Formula	Space group	Case	observed	Functional	Remark	Result
rhombohedral Ca2PI(11-20)	R-3m	4.3 Å thick	-	DFT (PBE)	-	electron affinity 2.38 eV
ScSbSe2Te	R3m	-	-	PET-OMat-S+D3(BJ) (machine-learned potential)	without LO-TO splitting	highest zone-center phonon frequency 256 cm⁻¹
ceria (CeO2)	Fm-3m	(111) surface plane, 9.5 Å thick	CeO2 (Fm-3m): mean surface energy = 0.86 J/m² (surface enthalpy, hydrated surface, averaged over facets, calorimetry on nanoparticles)	DFT (PBEsol)	doubtful: it includes the strain energy of another functional's geometry	surface energy 0.87 J/m²
cubic Na2O(111)	Fm-3m	12.8 Å thick	-	DFT-LDA	-	ionization potential 3.40 eV
orthorhombic TiGe3O8	Immm	-	-	DFT (PBEsol)	-	volume 9.9 Å³ per atom
orthorhombic Ta2V2C3N	Fmm2	-	-	MACE-MPA-0 (machine-learned potential)	-	transverse speed of sound in a polycrystal 3.185 km/s; elastic Debye temperature 488.5 K
tetragonal NbAs	I41md	-	a = 3.454, c = 11.684 Å (tetragonal, powder, 300 K, synchrotron XRD), density = 7.93 g/cm³ (tetragonal)	DFT (PBEsol)	-	lattice constant a 3.443 Å; lattice constant c 11.61 Å; density 8.103 g/cm³; mean distance to the nearest neighbour 2.605 Å; shortest distance between two atoms 2.605 Å
orthorhombic SbNbO4	Pna21	neutral Nb_i defect, 48-atom simulation cell	-	r2SCAN meta-GGA	-	net spin moment of the cell 1 μB
orthorhombic AlH3(100)	Pnnm	8.1 Å thick	-	DFT (PBE)	doubtful: it includes the strain energy of another functional's geometry	surface energy 0.65 J/m²
tetragonal AlGaAs2	P4/mmm	Zn_Al defect, 1 out of 8	-	r2SCAN meta-GGA	doubtful: it includes the strain energy of another functional's geometry	substitution energy 0.61 eV
orthorhombic TaNbGa6	Cmme	-	-	DFT (PBE)	-	density of states within about 0.4 eV of the Fermi level 0.225 states/eV per atom
monoclinic Pb2O3(010)	P21/c	5.8 Å thick	-	HSE06@PBE	-	ionization potential 6.53 eV
tetragonal PtHgIn	P42/mmc	-	-	DFT (PBEsol)	-	lattice constant a 4.485 Å; lattice constant c 6.473 Å
cubic Be4Se3S	P-43m	-	-	DFT (PBE)	-	calculated widest gap near the Fermi level 2.601 eV; calculated gap between filled and empty levels 2.601 eV
monoclinic Ni2GeSi(100)	P21	4.6 Å thick	-	DFT (PBEsol)	-	surface energy 0.89 J/m²
tetragonal Ti2CN	P4/mmm	-	-	GFN1-xTB (tight binding)	-	volume 9.5 Å³ per atom
RbBr	-	(001) film, about 10 Å thick	-	DFT (PBE)	-	calculated band gap 4.26 eV
TiTaNbC3	P3m1	neutral Ti-on-Nb antisite, 24-atom cell, from the pure elements	-	MS2	doubtful: it includes the strain energy of another functional's geometry	formation energy -0.98 eV
monoclinic Bi2Sb2Se3Te3	Cm	-	-	PET-MAD-S 1.6 (machine-learned potential)	-	shear modulus (Hill average) 14.45 GPa; Young's modulus (Hill average) 36.31 GPa; Poisson's ratio (Hill average) 0.257; longitudinal speed of sound in a polycrystal 2.573 km/s; transverse speed of sound in a polycrystal 1.472 km/s; elastic Debye temperature 153.5 K
B1 ThSb(001)	-	18.9 Å thick	-	r²SCAN+rVV10	-	calculated band gap 0.00 eV
cubic LiAg3I4	P-43m	Cd_Li defect, 1 out of 4	-	DFT (PBEsol)	doubtful: the moment doesn't fit the electron count, so bands are partly filled on this k-mesh	calculated widest gap near the Fermi level 1.336 eV; calculated gap between filled and empty levels 0.000 eV
orthorhombic MnFe2Pt	Pmm2	-	-	DFT (PBEsol)	-	density of states within about 0.4 eV of the Fermi level 0.940 states/eV per atom; spin polarisation near the Fermi level -21.98 %; largest spin moment on one atom 3.353 μB
cubic RuTe2	-	In_Ru defect, 25% In substitution	-	r2SCAN meta-GGA	-	lattice constant a 6.634 Å; mean distance from the doped site to its 6 nearest neighbours 2.979 Å; change in volume per atom 9.332 %
In6PAs5	P3m1	neutral As vacancy (site 4 of 5), 36-atom cell, from the pure elements	-	DFT (PBEsol)	-	formation energy 2.41 eV